Calculated properties

PBEsol run on BaPtSi (space group P213) finished: ΔHf = -0.9 eV per atom
PET-MAD-S 1.6 (machine-learned potential) run on TaWN2 (space group Pmm2), Pmm2 atomic arrangement with 17% mixed pairs finished: cell volume per atom = 10 Å^3/atom
PBE run on InAl2P3 (space group P3m1), applied [0001]–[1-100] shear of +2.4% finished: harmonic mean of the directional hole effective masses = 0.300 m₀, energy difference ΔE with respect to the unstrained lattice = 1.437 meV atom⁻¹, τ = 0.841 GPa
PBE run on AlNbO4 (space group Cmmm) finished: cell volume per atom = 11 Å^3/atom
LAK run on Cu2InGaSe4 (space group I-4), applied [001]–[100] shear of +4.5% finished: calculated bandgap energy = 0.6 eV
LAK run on YbZnS2 (space group R-3m), at a pressure of 8 GPa finished: effective mass of electrons = 0.35 m₀
GFN1-xTB (tight binding) run on BN (space group P-6m2) finished: calculated minimum direct band gap = 3.972 eV [expt.: BN (hexagonal (h-BN), P63/mmc): smallest direct gap = 6.4 eV (film, 300 K, photocurrent spectroscopy)]
PBEsol run on Ag9InGaBi (space group P3m1) finished: density of states N(E) averaged over approximately EF ± 0.4 eV = 0.334 states/eV per atom
PBEsol run on Rb2BaMgP2O8 (space group P-3m1) finished: shear modulus (VRH average) = 39.53 GPa, VRH Young's modulus = 101.4 GPa, single-crystal elastic constant C11 = 157.2 GPa, single-crystal elastic constant C12 = 72.23 GPa, single-crystal elastic constant C13 = 23.77 GPa
LAK run on LiV2O4 (space group Fd-3m) finished: calculated bandgap energy = 0.0 eV
PBEsol run on α-quartz-type FePO4 (space group P3121), -1% isotropic strain within the (11-20) plane (remark: not the ground state) finished: a = 5.075 Å, c = 11.20 Å, density ρ = 2.986 g cm⁻³, mean nearest-neighbour (NN) spacing = 1.595 Å, shortest P–X distance (X in the first shell) = 1.542 Å, longest P bond length in the first coordination shell = 1.545 Å [expt.: unstrained FePO4 (hexagonal, P3121): a = 5.045, c = 11.2 Å; unstrained FePO4 (α, trigonal, P3121): density = 3.02 g/cm³]
HSE06@PBE run on NaLiClBr (space group R3m), at 0.5 GPa finished: calculated bandgap energy = 5.6 eV
r2SCAN run on BaSe3 (space group P-421m), +2.25% biaxial strain in (001), no Poisson relaxation finished: mean nearest-neighbour (NN) spacing = 2.648 Å, shortest Ba–X distance (X in the first shell) = 3.428 Å, longest Ba bond length in the first coordination shell = 4.280 Å
PBE run on Ga4Al4N5P3 (space group Pm), -0.75% axial strain in the [001] direction finished: energy difference ΔE with respect to the unstrained lattice = 0.507 meV atom⁻¹, axial stress under uniaxial loading (tensile positive) = -1.483 GPa
PBE0@PBE run on AlBN2 (space group Pmm2) finished: calculated minimum direct band gap = 4.542 eV
PET-OMat-S (machine-learned potential) run on Ga3Al3As5Sb (space group P3m1), -2% biaxial strain in the (0001) plane finished: energy difference ΔE with respect to the unstrained lattice = 8.652 meV atom⁻¹, mean in-plane stress (negative in compression) = -2.881 GPa
GFN1-xTB (tight binding) run on GaAlP2 (space group R3m), +1.5% biaxial strain in the (0001) plane finished: energy difference ΔE with respect to the unstrained lattice = 4.554 meV atom⁻¹, mean in-plane stress (negative in compression) = 2.172 GPa
SevenNet-l3i5 (machine-learned potential) run on Ba2HfVO6 (space group P4/mmm) (remark: without LO-TO splitting) finished: highest phonon wavenumber at q = 0 (without LO–TO splitting) = 673 cm⁻¹
revPBE run on Ga8P5As3 (space group Pm), +1.5% biaxial strain in the (100) plane finished: energy difference ΔE with respect to the unstrained lattice = 4.606 meV atom⁻¹, mean in-plane stress (negative in compression) = 2.160 GPa
LDA run on NbPt2Te6 (space group C2/m) (remark: doubtful: it includes the strain energy of another functional's geometry) finished: ΔHf = -0.2 eV per atom
RPBE run on PbC (space group R-3m) finished: density of states N(E) averaged over approximately EF ± 0.2 eV = 0.340 states/eV per atom, average band velocity magnitude at EF = 7.691 10⁵ m/s
PBE run on rock-salt InN finished: shear modulus (VRH average) = 95.15 GPa, VRH Young's modulus = 238.6 GPa, single-crystal elastic constant C11 = 252.2 GPa, single-crystal elastic constant C12 = 116.0 GPa, single-crystal elastic constant C44 = 119.1 GPa, Hill-averaged Poisson ratio = 0.254
PBE+D3(BJ) run on GeAsSe, sheet finished: E_vac − E_CBM = 3.7 eV
PBEsol run on Na2Mn3TaO8 (space group R-3m) (remark: not the ground state) finished: density ρ = 5.207 g cm⁻³, mean nearest-neighbour (NN) spacing = 2.013 Å, a = 6.160 Å, c = 15.13 Å, mean bond length between the Ta site and its 6 nearest neighbours = 1.998 Å